| compound | symmetry | case | experiment | method | remark | result |
|---|---|---|---|---|---|---|
| GeTiO3 | No. 99 | at a pressure of 16 GPa | - | GGA-PBEsol | - | calculated energy gap 1.4 eV |
| rock-salt SnSe | - | initially in the B1 phase | SnSe (alpha-SnSe, GeS type, orthorhombic Pnma): bulk modulus 31.1 GPa (synchrotron powder XRD in DAC) | DFT-LDA | - | bulk modulus K 60 GPa |
| Co2Pd2Cu | No. 107 | - | - | r²SCAN | - | average DOS within approximately ±0.2 eV of the Fermi level 0.698 states/eV per atom; spin polarisation of the electronic states near the Fermi level -53.47 %; highest spin magnetic moment among all atomic sites 2.094 μB; local orbital moment on the most magnetic species 0.097 μB |
| AuCoO2 | No. 194 | -1.5% uniaxial strain parallel to [0001] | - | DFT-LDA | doubtful: the gap is so narrow that the bands may be crossed or inverted | calculated direct band gap 0.617 eV |
| Ba2NbMoO6 | No. 225 | - | - | r²SCAN | not the ground state; doubtful; without LO-TO splitting | highest phonon wavenumber at q = 0 (without LO–TO splitting) 691 cm-1 |
| VCrPt6 | No. 123 | - | - | DFT-LDA | - | magnetic moment 0.5 μB/atom |
| Ge3Sn4C3 | R3m | at 10 GPa | - | CHGNet 0.3.0 (machine-learned potential) | - | atomic volume 17 Å3/atom |
| Ge2S3H2 | No. 148 | (0001) biaxial strain, ε = +1.5% | - | evGW@r2SCAN | - | calculated energy gap 5.3 eV |
| V3AlN2 | No. 194 | - | - | r2SCAN+rVV10 | - | average DOS within approximately ±0.4 eV of the Fermi level 0.831 states/eV per atom |
| Na2UO4 | Pbam | +1.5% shear strain between [010] and [100] | - | GGA-PBEsol | doubtful | conduction-band effective mass 8.68 m0 |
| chalcopyrite AgGaSe2 | - | [001]–[110] shear strain: +1.12% | unstrained AgGaSe2 (chalcopyrite, I-42d): band gap 1.83 eV (300 K) | HSE | - | calculated energy gap 1.5 eV |
| filled skutterudite LaRu4Sb12 | - | -0.75% uniaxial strain parallel to [001] | - | r²SCAN | - | ρ 8.219 g/cm^3; avg. NN distance r_NN 2.672 Å; min. La–1NN distance 3.486 Å; longest La–neighbour distance in the first coordination sphere 3.518 Å; mean lateral strain ε_lat 0.153 % |
| CdZnPbSe4 | No. 82 | in the unit cell of CdZnSnSe4 | - | TPSS | - | calculated energy gap 0.4 eV |
| CsBe2I5 | C2 | - | - | r²SCAN | - | conduction-band effective mass 0.49 m0 |
| HfTi3MoTe10 | No. 156 | - | - | HSE | - | calculated energy gap 0.0 eV |
| HfTi2C2 | P63/mmc | - | - | WC | - | average DOS within approximately ±0.2 eV of the Fermi level 0.416 states/eV per atom |
| Cu2CdO4 | No. 88 | - | - | MACE-MPA-0 (machine-learned potential) | - | atomic volume 11 Å3/atom |
| TaV2Rh3Ni6 | No. 12 | - | - | r²SCAN | - | lattice parameter along the a axis 9.040 Å; cell length b 5.113 Å; unit-cell parameter c 6.321 Å; ρ 10.73 g/cm^3; avg. NN distance r_NN 2.524 Å; angle between the a and c axes of the conventional cell 91.69 degrees |
| Li2ZnBr2I2 | No. 1 | +2% [010] uniaxial strain, lateral dimensions fixed | - | HSE | doubtful | hole effective mass (harmonic mean over directions) 1.318 m0 |
| Ti2W2Co2NiPt | No. 65 | - | - | r²SCAN | - | enthalpy of formation -0.1 eV/atom |
| SbAlF6 | No. 148 | - | - | r²SCAN | - | enthalpy of formation -3.1 eV/atom |
| Ag3CuRu2 | No. 38 | - | - | r²SCAN | - | atomic volume 16 Å3/atom |
| W3Se2Te4 | No. 187 | (0001) biaxial strain, ε = +1% | - | r2SCAN+rVV10 | - | strain along the (0001) plane normal -0.407 % |
| Nb4Pt3Rh | Pmmm | - | - | PET-OMat-S (machine-learned potential) | without LO-TO splitting | highest phonon wavenumber at q = 0 (without LO–TO splitting) 237 cm-1 |